ordered Ti0.5Zr0.5S0.5Se1.5 (P3m1), lattice parameters set to TiPtSSe3 values by r2SCAN → DOS within ~0.2 eV of EF 0.129 states/eV per atom
Cu2HgPbS4 (I-42m), P = 2 GPa by r2SCAN+SOC → DOS within ~0.2 eV of EF 0.196 states/eV per atom
Y2Ni2Te (P-6m2), biaxially strained by +2% in the (0001) plane, cell otherwise fixed by HSEsol+SOC → DOS within ~0.2 eV of EF 0.625 states/eV per atom, strain energy 8.684 meV per atom, mean in-plane normal stress in the tension-positive convention 3.448 GPa
A15 Zr3Sn by r2SCAN-L → DOS within ~0.2 eV of EF 1.399 states/eV per atom
TaNb3W2C3 (P3m1) by HSE06 → DOS within ~0.2 eV of EF 0.311 states/eV per atom
WTaS2Se2 (P-6m2) by r2SCAN+D3(BJ) → DOS within ~0.2 eV of EF 0.409 states/eV per atom
fct FePt by r2SCAN+SOC → DOS within ~0.2 eV of EF 0.617 states/eV per atom, max. atomic spin moment ms 3.244 μB, maximum absolute site-resolved orbital moment m_orb 0.059 μB; vs experiment: ordered moment = 2.8 μB (for Fe, by neutron diffraction, on a bulk sample)
La4Mg3Ga (R-3m) by HSEsol+SOC → DOS within ~0.2 eV of EF 0.854 states/eV per atom
W2Nb (Cmcm) by MS2 → DOS within ~0.2 eV of EF 0.413 states/eV per atom
D022 TaAl3 (I4/mmm) by vdW-DF3-opt2 → DOS within ~0.2 eV of EF 0.169 states/eV per atom, average band velocity magnitude at EF 3.227 10⁵ m/s
Sr2Ir2GaSi (P4mm) by HSE06 → DOS within ~0.2 eV of EF 0.417 states/eV per atom
Y2ScZrP4 (P2/m) by WC → DOS within ~0.2 eV of EF 0.229 states/eV per atom
BaCaIr2Ge6 (Amm2) by HSEsol+SOC → DOS within ~0.2 eV of EF 0.306 states/eV per atom
ordered Si0.5Ge0.25Sn0.25 (P3m1), (10-10) in-plane biaxial strain of -3% by MGGAC → DOS within ~0.2 eV of EF 0.076 states/eV per atom
Lu4Ir2AgAuC2 (I4/mmm) by PBEsol → DOS within ~0.2 eV of EF 0.274 states/eV per atom
Hf3Ru2Cu (P4/mmm) by HSE06 → DOS within ~0.2 eV of EF 0.378 states/eV per atom
InCrO2 (R-3m), (11-20) in-plane biaxial strain of +0.5% by optB88-vdW → DOS within ~0.2 eV of EF 0.241 states/eV per atom, average band velocity magnitude at EF 2.147 10⁵ m/s, near-EF spin polarization 63.47 %, max. atomic spin moment ms 2.815 μB
CaHfPt2Sn (I-4m2), lattice parameters set to CaTiPt2Sn values by vdW-DF3-opt2 → DOS within ~0.2 eV of EF 0.571 states/eV per atom
ScTiAl6 (P-6m2) by LDA (VWN) → DOS within ~0.2 eV of EF 0.470 states/eV per atom
MgCo3Al2 (P4/mmm) by PBEsol → DOS within ~0.2 eV of EF 0.465 states/eV per atom, modulus of rigidity (Hill average) 106.2 GPa, Hill-averaged Young's modulus 258.9 GPa, elastic stiffness c11 272.2 GPa, elastic stiffness c12 101.1 GPa, elastic stiffness c13 97.59 GPa
Zr4ZnSn (I422) by rev-vdW-DF2 → DOS within ~0.2 eV of EF 1.106 states/eV per atom
rock salt GaTe (Fm-3m), shear strain of +6.75% between the [001] and [110] directions by v2-sregTM → DOS within ~0.2 eV of EF 0.425 states/eV per atom, average band velocity magnitude at EF 10.38 10⁵ m/s
Ba2Rh2Zn (R-3m) by PBEsol (remark: doubtful) → DOS within ~0.2 eV of EF 0.821 states/eV per atom
BaLa (P-3m1), lattice parameters set to BaSr values by PBEsol → DOS within ~0.2 eV of EF 1.922 states/eV per atom